First-principles data

formula & symmetry & method & cell volume per atom [Å³ per atom] & lab value \\
\hline
ZnInAlTe$_4$ & I$\bar{4}$ & HSEsol & 31.3 & - \\
NaCuI$_2$ & I$\bar{4}$2d & r2SCAN & 34.5 & - \\
HfAuAl & F$\bar{4}$3m & r2SCAN & 20.4 & - \\
CsSnAs & P-43m & r²SCAN+rVV10 & 37.1 & - \\
Ba2La2Co4O11 & Cmmm & r2SCAN & 12.7 & - \\
Na$_2$AuBi & P4$_1$2$_1$2 & r²SCAN+rVV10 & 32.6 & - \\
BePO$_3$F & P31c & HSE06 & 17.0 & - \\
ZrNi$_3$H$_4$ & Pmn2$_1$ & r2SCAN & 8.0 & - \\
ThCoAl & P$\bar{6}$2m & PBE & 19.0 & - \\
RbNa$_2$FeF$_6$ & Fm$\bar{3}$m & r²SCAN+U & 18.1 & - \\
LiSrC2N & Pm & PBEsol & 14.0 & - \\
CsPtPb$_4$ & I4/mcm & r2SCAN & 35.5 & - \\
Co2GaAl & Fm-3m & r2SCAN & 11.5 & - \\
hexagonal lithium cadmium borate & - & r²SCANh & 10.8 & volume = 10.88 Å³/atom (diffraction) \\
UNiSi & Pnma & r2SCAN & 15.7 & - \\
SrThTe$_2$ & R$\bar{3}$m & r²SCAN+rVV10 & 33.4 & - \\
CsMgAs & P2$_1$3 & r²SCAN+rVV10 & 32.5 & - \\
Ba$_2$Pt$_3$O$_4$Cl$_2$ & I4/mmm & PBE & 22.4 & - \\
LiRh2Al & Fm-3m & PBEsol & 12.5 & - \\
Na$_4$Au$_2$O & I4/mmm & r2SCAN & 21.4 & - \\
AuCsBr4 & C2/c, no. 15 & r²SCAN+rVV10 & 35.1 & - \\
sodium ferrate(V) (Na$_3$FeO$_4$) & Pmn2$_1$ & r2SCAN & 12.5 & - \\
Li2Mo5Ga & P4/mmm & PBE & 15.0 & - \\
HfRe$_2$BC & Cmcm & PBE & 12.6 & - \\
Gd$_2$FeIr$_3$Si$_4$ & P$\bar{4}$m2 & r2SCAN & 16.2 & - \\
La$_4$Mg$_2$PdGe$_3$ & Immm & r2SCAN & 26.0 & - \\
HfFe$_5$ & F$\bar{4}$3m & PBE & 13.1 & - \\
Na$_2$ReO$_4$Cl & P$\bar{4}$ & r2SCAN & 22.1 & - \\
TlLaSe$_2$ & R$\bar{3}$m & HSE06 & 32.8 & - \\
AsP & Cmc2$_1$ & r²SCAN+rVV10 & 21.6 & - \\
GdCo$_3$Si$_2$ & P6/mmm & r2SCAN & 13.5 & - \\
Ti3O5 & Cmcm & r2SCAN & 11.5 & volume = 10.77 Å³/atom (diffraction) \\